First-principles data

crystal & space group & system & measured & method & remark & result \\
\hline
stishovite (silica) & - & (001) facet, 8.0 Å thin film & SiO2 (phase not stated): electron affinity = 0.9 eV & LDA & - & electron affinity χ 4.28 eV \\
CuPt-ordered InGaAs2 & R3m & (11-20) surface, 10.4 Å film & - & PBEsol+D3 & doubtful: it includes the strain energy of another functional's geometry & E$_{surf}$ 0.76 J m-2 \\
ytterbium dihydride (YbH$_{2}$) & Pnma, orthorhombic & (110) facet, 7.4 Å thin film & - & r²SCAN & 4f levels left out & electron affinity χ 1.61 eV \\
LaRu2Si2 & I4/mmm & neutral Si vacancy, 25-atom cell & - & GGA-PBEsol & - & DOS within ~0.4 eV of E$_{F}$ 0.627 states/eV per atom \\
beryllium selenide (BeSe) & P6$_{3}$mc, hexagonal & neutral missing Be atom, Se-rich chemical potentials, 36 atoms per supercell, biaxial ε$_{∥}$ = -3% in (0001) & - & GGA-PBEsol & - & formation energy 1.56 eV \\
MnGa$_{4}$ & Im$\bar{3}$m, cubic & neutral missing Ga atom, simulation box of 30 atoms & - & optB88-vdW & - & DOS within ~0.4 eV of E$_{F}$ 0.309 states/eV per atom; net μ$_{spin}$ per cell 0.000 μ_B; maximum site-projected spin moment 0.913 μ_B \\
FeTeS & P2$_{1}$/c, monoclinic & - & - & BLYP & doubtful & DOS within ~0.4 eV of E$_{F}$ 0.516 states/eV per atom \\
ordered Si$_{0.5}$Ge$_{0.5}$ & Pmma, orthorhombic & - & - & r²SCAN & - & mean atomic volume 21.4 A^3/atom \\
HfZrTiN$_{3}$ & Imm2, orthorhombic & (010) facet, 6.7 Å thin film & - & GGA-PBE & - & average distance from each atom to its closest neighbor 2.163 angstrom; geometric slab thickness excluding atomic radii 4.642 angstrom; shortest interatomic distance 2.039 angstrom \\
Mo3 Re1 S5 Te3 & Cm & sheet, 2-layer slab & - & PBE+D3(BJ) & - & cleaving energy 0.63 J m-2 \\
vacancy-ordered double perovskite rubidium hexaiodoplatinate & - & neutral Cu interstitial defect, simulation box of 36 atoms & - & GGA-PBEsol & - & computed energy of the lowest unoccupied state relative to the highest occupied state 0.000 eV \\
corundum-type indium oxide & R$\bar{3}$c, rhombohedral & (0001) facet, 9.7 Å thin film & In2O3 (Ia-3): ionisation energy = 8.15 eV & r²SCAN & - & VBM depth below vacuum 6.54 eV \\
Hf$_{2}$Ti$_{4}$C$_{3}$N$_{3}$ & P1, triclinic & C-site P (site 3 of 3), 1/6 substitution & - & GGA-PBEsol & - & substitution energy E$_{sub}$ 1.17 eV \\
cesium bromide (CsBr) & I4/mmm, tetragonal & Br-site S, biaxial ε$_{∥}$ = -1.5% on (001), doping level 1/16 & undoped CsBr (Pm-3m): band gap = 7.3 eV & HSE & - & computed largest spacing between adjacent energy levels near the Fermi level 2.570 eV; computed energy of the lowest unoccupied state relative to the highest occupied state 1.907 eV; net μ$_{spin}$ per cell 1 μ_B; maximum site-projected spin moment 0.508 μ_B \\
ordered AlSb$_{0.25}$P$_{0.75}$ & P$\bar{4}$3m, cubic & - & - & PBE0@PBE & - & computed bandgap energy 1.79 eV \\
AlB$_{3}$N$_{4}$ & P6$_{3}$mc, hexagonal & - & - & r²SCAN & - & AlN–BN mixing energy (P63mc endmembers as reference) 224.7 meV/atom \\